crystal, space group, system, method, remark, result, lab value
In3Nb, "I4/mmm, No. 139", -, optB86b-vdW, -, formation enthalpy 0.04 eV/atom, -
Ag3Y2Ba, "P4/mmm, No. 123", -, r2SCAN, -, cell volume per atom 26.6 Å3/atom, -
AlRhCo2, "P4/mmm, No. 123", -, HSE06, -, magnetic moment per atom 1.00 μB/atom, -
Sn2HgMgAs3P, "P1, No. 1", +0.75% biaxial strain in the (001) plane, PBEsol0+SOC, -, calculated bandgap 1.23 eV, -
Th4N4I3Br, "I4mm, No. 107", -, vdW-DF-cx, -, electron band mass 0.71 m_e, -
OsMn5, "Cmmm, No. 65", -, PBEsol, doubtful, magnetic moment per atom 0.13 μB/atom, -
Cu2Ag2Ti3Zr, "I4mm, No. 107", -, PET-OMat-S (machine-learned potential), -, formation enthalpy -0.08 eV/atom, -
Ti2Si2O7, C2/m, -, PBEsol+SOC, -, D(E) averaged from about 0.4 eV below to about 0.4 eV above EF 0.466 states/eV per atom; highest spin moment of any atom 0.791 μ_B; maximum absolute local orbital moment 0.010 μ_B, -
ceria (CeO2), -, -, PBEsol+D3(BJ), -, calculated bandgap 2.00 eV, band gap 3.15 eV
copper zinc germanium selenide (Cu2ZnGeSe4), "I-4, No. 82", -, PBEsol, -, lowest optical phonon frequency at Γ (imaginary shown as negative) 60.11 1/cm; directionally averaged lattice thermal conductivity κL at 300 K 7.401 W m⁻¹ K⁻¹; in-plane (⊥ c) lattice thermal conductivity at 300 K 7.369 W m⁻¹ K⁻¹; c-axis lattice thermal conductivity at 300 K 7.463 W m⁻¹ K⁻¹; isotropic average of the lattice thermal conductivity tensor at 300 K in the absence of isotopic disorder 7.509 W m⁻¹ K⁻¹, Cu2ZnGeSe4 (phase not stated): thermal conductivity 3.21 W/(m K) (300 K)
MgGa2SiN4, Pmm2, -, r2SCAN, -, "calculated direct gap Eg,dir 2.078 eV", -
Heusler SnCo2Mn, -, -1.5% uniaxial strain along [110], HSE06, -, magnetic moment per atom 1.86 μB/atom, unstrained SnCo2Mn (Fm-3m): saturation moment per atom 1.27 μB (saturation magnetisation)
scandium tantalate (ScTaO4), "Cmmm, No. 65", -, HSE06, -, formation enthalpy -3.30 eV/atom, -
Ca2SrO3, "Immm, No. 71", -, r2SCAN, -, hole effective mass (harmonic mean over directions) 1.248 m_e, -
In3CuLa, "I4mm, No. 107", -, HSE06, doubtful: it includes the strain energy of another functional's geometry, formation enthalpy -0.49 eV/atom, -
Pt6Fe3Sc2Zr, "C2/m, No. 12", -, HSE06, -, magnetic moment per atom 0.70 μB/atom, -
ErKS2, "R-3m, No. 166", -, WC, not the ground state, highest spin moment of any atom 2.715 μ_B, -
LaSb2O4I, "P4/mmm, No. 123", -, LAK, -, "calculated direct gap Eg,dir 1.677 eV", -
CaGeP2O8, "C2/m, No. 12", -, r2SCAN+D3(BJ)-ATM, -, calculated bandgap 5.15 eV, -
Bi2Zr2ZnMg, "Imma, No. 74", -, LDA, -, D(E) averaged from about 0.4 eV below to about 0.4 eV above EF 0.469 states/eV per atom, -
Nb2LiNaS4, "P-3m1, No. 164", -, TASK, -, electron band mass 0.64 m_e, -
Co2IrSi3, "P4/mmm, No. 123", -, r2SCAN, doubtful: it includes the strain energy of another functional's geometry, formation enthalpy -0.28 eV/atom, -
HfPtNiZn, F-43m, +1% biaxial strain in the (111) plane, HSE06, without LO-TO splitting, top zone-centre optical mode 172 1/cm, -
In2Al2P3As, R3m, -1.5% biaxial strain in the (0001) plane, optB86b-vdW, -, E_strain 5.043 meV/atom; average in-plane stress (tensile positive) -2.289 GPa, -
ordered Cd0.5Hg0.5Se, "P3m1, No. 156", -, SOGGA11, without LO-TO splitting, top zone-centre optical mode 167 1/cm, -
SnTi2Se6, "P-3m1, No. 164", on the lattice of Hf2SnSe6, LDA (VWN), -, calculated bandgap 0.00 eV, -
VAu3Te4, "P-43m, No. 215", -, DD-RSH-CAM, "doubtful: differences from other cells or methods may come from unequal k-meshes, smearings or other settings", "calculated direct gap Eg,dir 1.116 eV", -
Bi2MgO6, "P-31m, No. 162", -, vdW-DF-C09, -, formation enthalpy -1.25 eV/atom, -
NaCl-type magnesium telluride, -, -, QSGW, -, "calculated direct gap Eg,dir 3.686 eV", MgTe (F-43m): band gap 3.5 eV (quoted in the Experimental column of Table 1)
OsK2O2Br4, "I4/mmm, No. 139", -, LDA, -, formation enthalpy -1.36 eV/atom, -
Al5CoLa, "P4/mmm, No. 123", at 4.5 GPa, r2SCAN, -, cell volume per atom 17.6 Å3/atom, -
Al3Ga2As3Sb2, "Imm2, No. 44", +3% biaxial strain in the (001) plane, HSE06, -, lowest optical phonon frequency at Γ (imaginary shown as negative) 57.68 1/cm, -